Compound; System; Method; V/N [Å^3/atom]; experiment
beta-Co; uniaxial [001] strain of -3%; PET-OMat-S (machine-learned potential); 10.8; unstrained Co (Fm-3m): volume 11.13 Å³/atom (diffraction)